[LDA] Mg₄CdZnO₆ (P2/m, no. 10): volume = 10 Å³/atom
[PBE+D2] hexagonal LiIO₃, (0001) in-plane biaxial strain of +2%: mean electronic relative permittivity = 3.451, long-wavelength refractive index (mean over directions) = 1.858, birefringence (extraordinary less ordinary index) = -0.152 [experimental value: unstrained LiIO3 (P63): electronic permittivity = 3.61 (in the basal plane, measured optical dielectric tensor); unstrained LiIO3 (hexagonal, P63): refractive index = 1.883 (at 633 nm); unstrained LiIO3 (α, P63): size of the birefringence = 0.1406 (single crystal, at 1060 nm)]
[TPSS] Pt2Mo-type VNi₂ (Immm, no. 71), under an applied pressure of 4.5 GPa: density of states within about 0.2 eV of the Fermi level = 0.867 states/eV per atom, mean Fermi velocity = 3.456 10⁵ m/s
[PBE] HfSi (Cmcm, no. 63): density of states within about 0.4 eV of the Fermi level = 0.362 states/eV per atom
[LDA] CrTiHfN₃ (Imm2, no. 44): calculated band gap = 0.0 eV
[LDA] InGaP2 (Pmn21): electron effective mass = 0.07 m_e [experimental value: InGaP2 (alloy, F-43m): electron mass = 0.092 m_e (film, optically detected cyclotron resonance)]
[HSE03] SbFeO₂F₂ (C2/c, no. 15), under an applied pressure of 8 GPa: calculated band gap = 2.0 eV
[PBE] ordered Mg₀.₂₅Cd₀.₂₅Zn₀.₅Te (P4̄m2, no. 115): volume = 32 Å³/atom
[PBEsol] hexagonal ZnS, initial structure: wurtzite: energy relative to the R3m structure = 1.87 meV/atom
[PBEsol] CsMgCl₃ (R3̄m, no. 166): density = 3.266 g/cm³, mean distance to the nearest neighbour = 2.710 Å, lattice constant a = 7.191 Å, lattice constant c = 26.93 Å, mean distance from the Mg site to its 6 nearest neighbours = 2.494 Å [experimental value: CsMgCl3 (hexagonal, CsNiCl3 type, P63/mmc): density = 3.09 g/cm³ (single crystal, X-ray density)]
[r2SCAN] SiO2 (Pccn), +2% biaxial strain in the (100) plane: hole mass (harmonic mean over directions) = 2.557 m_e, mean in-plane stress, positive in tension = 4.271 GPa
[PET-OMat-S (machine-learned potential)] IrRhCo2 (Cm), -2% uniaxial strain along [010]: energy relative to the unstrained cell = 5.023 meV/atom, uniaxial stress, positive in tension = -6.413 GPa
[rev-vdW-DF2] ordered Si₀.₅Ge₀.₅O₂ (P4̄m2, no. 115): volume = 11 Å³/atom
[SevenNet-0 (machine-learned potential)] KLi₂AuO₂ (I4mm, no. 107), +1% [110] uniaxial strain: energy relative to the unstrained cell = 0.309 meV/atom, uniaxial stress, positive in tension = 0.639 GPa
[LDA] BaAl2ZrO6 (R32), at 6 GPa: calculated smallest direct gap = 3.072 eV
[PBEsol+D3(BJ)] MgZnSe2 (P63mc): electron effective mass = 0.13 m_e
[GW (G0W0 from PBE)] ordered Sc₀.₂₅Ga₀.₂₅Al₀.₅N (P3m1, no. 156), (0001) in-plane biaxial strain of -1.5%: calculated smallest direct gap = 4.396 eV
[r2SCAN] Hf4Sn2SiGeO16 (P-4m2), -0.8% uniaxial strain along [110]: lattice constant a = 6.681 Å, lattice constant c = 6.465 Å, density = 7.528 g/cm³, mean distance to the nearest neighbour = 1.856 Å, shortest distance from Ge to its first shell of neighbours = 1.756 Å, longest distance from Ge to its first shell of neighbours = 1.756 Å
[PBEsol] ZrMo₃C₂N₂ (P3̄m1, no. 164): formation energy = -0.3 eV/atom
[GW (G0W0 from PBEsol)] ordered In₀.₇₅Ga₀.₂₅P₀.₅As₀.₅ (Amm2, no. 38), under an applied pressure of 2 GPa: calculated smallest direct gap = 0.788 eV
[PBE+D3] Ba₂CuSe₃ (P6̄, no. 174) (remark: doubtful: it includes the strain energy of another functional's geometry): formation energy = -1.0 eV/atom
[MACE-MPA-0 (machine-learned potential)] In₅GaPAs₅ (P3m1, no. 156): volume = 28 Å³/atom
[PBEsol] Al4Sb3P (P-43m), -3% biaxial strain in the (001) plane (remark: without LO-TO splitting): highest zone-center phonon = 382 cm-1
[r2SCAN] HgZnSe2 (P3m1), -0.8% biaxial strain in the (0001) plane: volume = 26 Å³/atom
[PBE] Pt3Cd3SnSb (Pm), +1% biaxial strain in the (100) plane (remark: doubtful): density of states within about 0.2 eV of the Fermi level = 0.294 states/eV per atom
[PET-MAD-S 1.6 (machine-learned potential)] ZrHf₂NbN₄ (Cmmm, no. 65): lowest optical phonon at the zone centre (negative if imaginary) = -97.12 cm⁻¹
[GW (G0W0 from PBEsol)] baddeleyite-type TiO₂: calculated smallest direct gap = 3.735 eV [experimental value: TiO2 (anatase, I41/amd): smallest direct gap = 3.5 eV]
[AM05] Sc₂GaN₃ (P3m1, no. 156) (remark: doubtful: it includes the strain energy of another functional's geometry): formation energy = -1.4 eV/atom
[rev-vdW-DF2] NiBrI (R3m, no. 160), (0001) in-plane biaxial strain of +4.5%: volume = 27 Å³/atom
[MACE-MPA-0 (machine-learned potential)] RhPtAl2 (P4/mmm): lowest optical phonon at the zone centre (negative if imaginary) = 78.51 cm⁻¹
[SevenNet-l3i5 (machine-learned potential)] InGaScAlS6 (R3): shear modulus (Hill average) = 28.74 GPa, Young's modulus (Hill average) = 77.32 GPa, elastic constant C11 = 130.1 GPa, elastic constant C12 = 68.50 GPa, elastic constant C13 = 55.47 GPa, elastic constant C33 = 130.9 GPa
[PBE] Mn4CoNi5 (P4/mmm): density = 7.802 g/cm³, mean distance to the nearest neighbour = 2.506 Å, lattice constant a = 2.830 Å, lattice constant c = 15.21 Å, mean distance from the Co site to its 12 nearest neighbours = 2.582 Å